First-principles data

We ran DFT-PBEsol on wurtzite MgSe (P63mc) (+1% biaxial strain in the (0001) plane) (remark: without LO-TO splitting) and found that its ω<sub>max</sub>(Γ) is 282 cm^-1.
We ran Stillinger-Weber (force field) on Hg4SeS3 (P-43m) and found that its mixing energy relative to HgS and HgSe in the F-43m structure is 2.908 meV/atom.
We ran DFT-PBEsol on Al<sub>3</sub>Cu (I4/mmm) and found that its atomic volume is 14.7 Å³ per atom.
When TiZrC<sub>2</sub> (P4/nmm) (superlattice, 2/2 stacking) is calculated with WC, the average DOS within approximately ±0.4 eV of the Fermi level is 0.166 states/eV per atom.
When vacancy-ordered double perovskite Rb2PdBr6 (Fm-3m) is calculated with DFT-r2SCAN, the atomic volume is 31.9 Å³ per atom. Measurements on it find a volume of 27.94 Å³/atom (diffraction).
When BaCO3 (R3m) (+3% uniaxial strain along [0001]) is calculated with DFT-r2SCAN (remark: doubtful), the lattice parameter c is 9.234 Å.
We ran DFT-r2SCAN on NaN3 (R-3m) and found that its length of lattice vector a is 3.587 Å, its lattice parameter c is 15.27 Å, its density ρ is 1.903 g/cm³, its average nearest-neighbour interatomic distance is 1.505 Å, its shortest N–X distance (X in the first shell) is 1.179 Å and its longest center-to-vertex distance in the N coordination polyhedron is 1.179 Å. Experiment gives it a = 3.646, c = 15.223 Å (β, single crystal, X-ray diffraction) and a density of 1.846 g/cm³ (F5_1, trigonal).
We ran DFT-PBE on Al<sub>2</sub>InNAs<sub>2</sub> (I-4m2) and found that its lowest zone-centre optic mode frequency (negative when imaginary) is 57.47 cm^-1.
We ran PW91 on fcc Au ((001)-plane biaxial strain: -1%) and found that its atomic volume is 18.0 Å³ per atom. In the lab, unstrained Au (Fm-3m) shows a volume of 16.96 Å³/atom (diffraction).
When AlTa (P-3m1) is calculated with DFT-PBE, the average DOS within approximately ±0.2 eV of the Fermi level is 0.607 states/eV per atom and the mean magnitude of the group velocity on the Fermi surface is 4.190 10⁵ m/s.
We ran DFT-PBEsol on Mo<sub>2</sub>AsSb (P-6m2) and found that its K<sub>0</sub> is 178 GPa.
We ran DFT-r2SCAN on MgGeN<sub>2</sub> (P3m1) and found that its electron effective mass is 0.16 m_0.
When Ag2InAu (P4/mmm) is calculated with DFT-PBEsol, the bulk resistivity at room temperature is 6.1 μΩ·cm.
When α-CsCl (at a pressure of 6 GPa) is calculated with DFT-PBEsol, the Hill-averaged shear modulus G<sub>H</sub> is 23.17 GPa, the Hill-averaged Young's modulus is 59.71 GPa, the elastic stiffness coefficient c<sub>11</sub> is 69.41 GPa, the elastic stiffness coefficient c<sub>12</sub> is 35.80 GPa and the elastic stiffness coefficient c<sub>44</sub> is 28.74 GPa. As measured, CsCl (CsCl structure, Pm-3m) at ambient pressure has a Young's modulus of 25.17 GPa (polycrystal, 298 K, Voigt-Reuss-Hill average of single-crystal constants, from single-crystal elastic constants) and a C44 of 8 GPa (single crystal, 298 K, adiabatic, ultrasonic). As measured, CsCl (CsCl type, Pm-3m) at ambient pressure has a C12 of 8.82 GPa (single crystal, 298 K). As measured, CsCl (Pm-3m) at ambient pressure has a C11 of 36.64 GPa (single crystal, 298 K). As measured, CsCl (cubic, Pm-3m) at ambient pressure has a shear modulus of 10 GPa (293 K, polycrystal average from single-crystal data).
We ran PET-OMAD-S (machine-learned potential) on AgMgP (F-43m) and found that its atomic volume is 18.4 Å³ per atom.
We ran revPBE on rocksalt MgS (Fm-3m) and found that its atomic volume is 18.3 Å³ per atom. As measured, MgS (Fm-3m) has a volume of 17.61 Å³/atom (diffraction).
When rocksalt LiF (at a pressure of 12 GPa) is calculated with DFT-PBEsol, the atomic volume is 7.0 Å³ per atom. When LiF (Fm-3m) at ambient pressure is measured, the volume is 8.17 Å³/atom (diffraction).
When w-BN (P6<sub>3</sub>mc) (at a pressure of 10 GPa) is calculated with WC, the electron effective mass is 0.40 m_0.
When rock-salt BaS (Fm-3m) (at 6 GPa) is calculated with DFT-PBEsol, the atomic volume is 28.8 Å³ per atom. When BaS (Fm-3m) at ambient pressure is measured, the volume is 32.58 Å³/atom (diffraction).
When NaSbF<sub>6</sub> (Fm-3m) (at a pressure of 6 GPa) is calculated with PBE0@PBE, the calculated bandgap is 8.82 eV.
When MgZnO2 (P4/mmm) is calculated with PET-OMAD-S (machine-learned potential), the K<sub>0</sub> is 176 GPa.
We ran PET-OMAD-S (machine-learned potential) on alpha-rhombohedral B and found that its atomic volume is 7.2 Å³ per atom. In experiments on it, the volume is 7.32 Å³/atom (diffraction).
We ran DFT-r2SCAN on Nb<sub>2</sub>ZrHfN<sub>4</sub> (I-4m2) and found that its average DOS within approximately ±0.2 eV of the Fermi level is 0.428 states/eV per atom.
When Al<sub>2</sub>AgTi (P-6m2) is calculated with vdW-DF2, the average DOS within approximately ±0.2 eV of the Fermi level is 0.486 states/eV per atom and the mean magnitude of the group velocity on the Fermi surface is 3.745 10⁵ m/s.
When TiAlCN (R3m) is calculated with DFT-PBEsol, the resistivity–mean free path product in the basal plane is 76.28 10⁻¹⁶ Ω m², the (ρλ)_c is 49.84 10⁻¹⁶ Ω m², the Poisson's ratio (Voigt–Reuss–Hill average) is 0.228, the polycrystalline longitudinal sound velocity is 10.23 km s⁻¹, the speed of sound (shear waves, polycrystal) is 6.073 km s⁻¹ and the Debye temperature Θ<sub>D</sub> from the average sound velocity is 951.1 K.
When zincblende BP (F-43m) ((001)-plane biaxial strain: -3%) is calculated with DFT-PBEsol, the calculated bandgap is 0.71 eV. In the lab, unstrained BP (zinc blende, F-43m) shows a band gap of 2.0 eV.
When GeO<sub>2</sub> (I4<sub>1</sub>/amd) is calculated with DFT-PBEsol, the atomic volume is 10.5 Å³ per atom. Experimentally, GeO2 (P42/mnm) has a volume of 9.22 Å³/atom (diffraction).
We ran DFT (LDA) on LiZnN (F-43m) (+3% biaxial strain in the (111) plane) and found that its elastic strain energy is 14.11 meV/atom and its average of the two in-plane principal stresses (tension taken as positive) is 7.792 GPa.
We ran DFT-PBEsol on Al4P3Sb (R3m) and found that its atomic volume is 22.4 Å³ per atom.
When B<sub>3</sub>AlP<sub>4</sub> (P3m1) is calculated with rSCAN, the average DOS within approximately ±0.2 eV of the Fermi level is 0.091 states/eV per atom.
When CuPdAuIn (P3m1) (in the InAuPdSn lattice) is calculated with DFT-PBEsol, the average DOS within approximately ±0.2 eV of the Fermi level is 0.351 states/eV per atom, the mean magnitude of the group velocity on the Fermi surface is 7.530 10⁵ m/s, the orientationally averaged unscreened plasma frequency is 5.777 eV, the free-carrier plasma energy in the ab plane is 5.833 eV, the Drude plasma energy ħω_p along the c axis is 5.664 eV and the ⟨ρλ⟩ (orientational average) is 13.14 10⁻¹⁶ Ω m².
When ZrWAlC (P63mc) is calculated with DFT-PBEsol, the K<sub>0</sub> is 175 GPa.